r²SCAN+rVV10 gives K2AuBi (Cmcm) a lowest zone-center optical phonon frequency of 24 cm⁻¹ and a highest optical phonon frequency for q → 0 including the nonanalytic term of 160 cm⁻¹.
r²SCAN+rVV10 gives BaPbI (P4/nmm) an enthalpy of formation of -1.28 eV per atom.
r²SCAN+rVV10 gives Ti4Ag9Ga3 (P4/mmm) a density of 8.72 g/cc, an E_coh of 3.78 eV per atom and a density of states at the Fermi level of 0.441 per eV per atom.
r²SCAN+rVV10 gives CsAlGeSe4 (I-4) a density of 4.16 g/cc, an energy above the convex hull of competing phases of -22 meV per atom and an E_coh of 3.71 eV per atom.
PBEsol gives Ni3CdInS2 (R-3m) a volume of 15.6 Å³/atom.
r²SCAN+rVV10 predicts that Hf2SnTe2 (R-3m) has a transport spin polarisation Pt (negative for minority spin) of 0.0 %.
r2SCAN gives HfPdAs (P-62m) a magnetic moment per atom of 0.00 μB per atom.
PBEsol predicts that MgAuGa4 (I4/mcm) has an enthalpy of formation of -0.17 eV per atom.
Experimentally, Rb3YF6 (I4/mmm) has a volume of 20.16 Å³/atom (diffraction). r2SCAN gives Rb3YF6 (R-3) a volume of 21.2 Å³/atom.
r²SCAN+rVV10 predicts that Zn3F7 (Cmmm) has a volume of 12.9 Å³/atom.
r²SCAN+rVV10 gives SrCaInN (Pmmn) a solar absorptance of a flat surface of 53 %, a quasi-static Q_LSPR (−ε1/ε2) at 1064 nm of 0.17, a reflectance at 1064 nm of 50 %, a daylight transmittance at a film thickness of 10 nm of 40 %, a polarised reflectance contrast ΔR at 1064 nm of 55 points and a second-highest principal plasma energy divided by the highest of 0.60.
PET-OMAD, anharmonic (SCPH) (on a structure that the potential relaxed and DFT didn't) predicts that Ba4N2IF (R-3m) (temperature: 300) has a lowest static phonon frequency in the supercell at room temperature (SCPH, machine-learned potential) of 16 cm⁻¹, a static-limit frequency of the lowest-lying mode that doubles the unit cell, from SCPH at room temperature with a machine-learned force field of 16 cm⁻¹, a degree of anharmonicity σ at room temperature from SCPH with a machine-learning potential of 0.40, a MLIP-based SCPH lattice vibrational free energy at room temperature of -51.1 meV per atom and a lowest temperature of dynamical stability from SCPH with an MLIP of 0.0 K.
r2SCAN predicts that Na2Al2O(BO3)2 (P-31c) has a high-frequency dielectric constant of 2.39, a lowest optic-mode frequency ω_opt,min of -68 cm⁻¹ and a highest optical phonon frequency for q → 0 including the nonanalytic term of 1413 cm⁻¹.
r2SCAN predicts that NiBeSi3 (P3m1) has a volume of 15.3 Å³/atom.
r2SCAN predicts that ordered Ga0.75Al0.25 (Pm-3m) has a volume of 17.2 Å³/atom.
r2SCAN gives ScNb3S5 (P1) a magnetic moment per atom of 0.00 μB per atom.